DFT-PBE gives VAgRb$_2$S$_4$ (space group #70) an average volume per atom of 30 Å³ per atom. When it is measured, the volume is 28.16 Å³/atom (diffraction).
DFT-PBE gives Nb3Ga2 (space group P4/mbm) a total magnetic moment per atom of 0.0 μB/atom.
DFT-r2SCAN predicts that RuAsS (space group #43) has an average volume per atom of 16 Å³ per atom.
DFT-PBE predicts that CuScSi (space group #129) has a total magnetic moment per atom of 0.0 μB/atom.
r²SCAN+rVV10 predicts that PbCl$_2$ (space group #186) has a total magnetic moment per atom of 0.0 μB/atom.
DFT-HSE06 gives TaLiOCl$_4$ (space group #15) a calculated min. direct gap of 4.16 eV.
DFT-HSE06 predicts that Bi$_2$TeO$_6$ (space group #148) has a calculated band-gap energy of 4.1 eV.
r²SCAN+rVV10 gives PtTl$_2$I$_2$Cl$_4$ (space group #139) a total magnetic moment per atom of 0.0 μB/atom.
DFT-r2SCAN gives AuLu (space group #62) a heat of formation of -0.9 eV/atom.
r²SCAN+rVV10 predicts that BiTlCs$_2$I$_6$ (space group #12) has a total magnetic moment per atom of 0.0 μB/atom.
DFT-r2SCAN predicts that CoFe3O6 (space group R-3) has a total magnetic moment per atom of 0.0 μB/atom.
DFT-PBE predicts that GaErO$_3$ (space group #62) (remark: 4f moments left out) has a total magnetic moment per atom of 0.0 μB/atom.
DFT-r2SCAN gives RhBaTeF (space group #129) a total magnetic moment per atom of 0.0 μB/atom.
r²SCAN+rVV10 gives Pt3Tl2 (space group P63/mmc) a heat of formation of -0.2 eV/atom.
r²SCAN+U gives WFeHg$_2$O$_6$ (space group #12) a largest local moment of 3.73 Bohr magnetons, a magnetic polarization J of 0.00 T and a lowest energy among non-FM spin configurations, referenced to FM of -6.9 meV per magnetic atom.
DFT-HSE06 gives ordered Cd$_{0.5}$Zn$_{0.5}$O$_2$H$_2$ (space group #7) a calculated min. direct gap of 3.73 eV.